DFT results

orthorhombic Ga₂SrS₂Se₂ (space group Cccm, no. 66) was studied in HSE06 (remark: without LO-TO splitting), where its highest-frequency Γ mode without LO–TO splitting equals 380 cm^-1.
Within PBEsol, monoclinic KRbO₂ (space group C2/c, no. 15) (+1.5% uniaxial strain along [001]) (remark: without LO-TO splitting) is found to have a highest-frequency Γ mode without LO–TO splitting of 844 cm^-1.
monoclinic SnZrHfS₆ (space group Cm, no. 8) (+2% biaxial strain in the (001) plane) was studied in PET-MAD-S 1.6+D3(BJ) (machine-learned potential) (remark: without LO-TO splitting), where its highest-frequency Γ mode without LO–TO splitting equals 332 cm^-1.
Within PET-OMat-S (machine-learned potential), Y2C electride (space group R-3m) (+1.5% shear strain between [11-20] and [1-100]) (remark: without LO-TO splitting) is found to have a highest-frequency Γ mode without LO–TO splitting of 377 cm^-1.
Within HSE06, B11 CuTi (+1.2% biaxial strain in the (100) plane) (remark: without LO-TO splitting) is found to have a highest-frequency Γ mode without LO–TO splitting of 315 cm^-1.
orthorhombic CuRuY (space group Imma, no. 74) (-1% biaxial strain in the (001) plane) was studied in PET-OMat-S (machine-learned potential) (remark: without LO-TO splitting), where its highest-frequency Γ mode without LO–TO splitting equals 251 cm^-1.
orthorhombic Ga₃InAs₂Sb₂ (space group Amm2, no. 38) (at 4 GPa) was studied in PBEsol (remark: without LO-TO splitting), where its highest-frequency Γ mode without LO–TO splitting equals 252 cm^-1.
Within r2SCAN, 2H-CuAlO2 (space group P63/mmc) (+1.6% biaxial strain in the (10-10) plane, other dimensions held) (remark: without LO-TO splitting) is found to have a highest-frequency Γ mode without LO–TO splitting of 833 cm^-1. In experiments on unstrained CuAlO2 (rhombohedral delafossite, R-3m), the highest zone-centre phonon is 767.2 cm⁻¹ (Raman spectroscopy).
Within r2SCAN, tetragonal AuFe (space group P4/nmm, no. 129) (remark: without LO-TO splitting) is found to have a highest-frequency Γ mode without LO–TO splitting of 221 cm^-1.
KAgF2 (space group P63/mmc) (+3% biaxial strain in the (11-20) plane, other dimensions held) was studied in r2SCAN (remark: without LO-TO splitting), where its highest-frequency Γ mode without LO–TO splitting equals 323 cm^-1.
NbSi2 (space group Cmcm) (+2.4% biaxial strain in the (001) plane) was studied in r2SCAN (remark: without LO-TO splitting), where its highest-frequency Γ mode without LO–TO splitting equals 427 cm^-1.
orthorhombic BiBa₄AsO₈ (space group Cmmm, no. 65) (+0.75% uniaxial strain along [100]) was studied in r2SCAN (remark: without LO-TO splitting), where its highest-frequency Γ mode without LO–TO splitting equals 660 cm^-1.
LaZn2Al2 (space group P4/mmm) was studied in WC (remark: without LO-TO splitting), where its highest-frequency Γ mode without LO–TO splitting equals 323 cm^-1.
Within r2SCAN, orthorhombic NaS₃ (space group Imm2, no. 44) (remark: without LO-TO splitting) is found to have a highest-frequency Γ mode without LO–TO splitting of 561 cm^-1.
hexagonal Rh (space group P6₃/mmc, no. 194) was studied in LDA+SOC (remark: without LO-TO splitting), where its highest-frequency Γ mode without LO–TO splitting equals 260 cm^-1.
L10 PtCo (-2% uniaxial strain along [001]) was studied in PBEsol (remark: without LO-TO splitting), where its highest-frequency Γ mode without LO–TO splitting equals 231 cm^-1.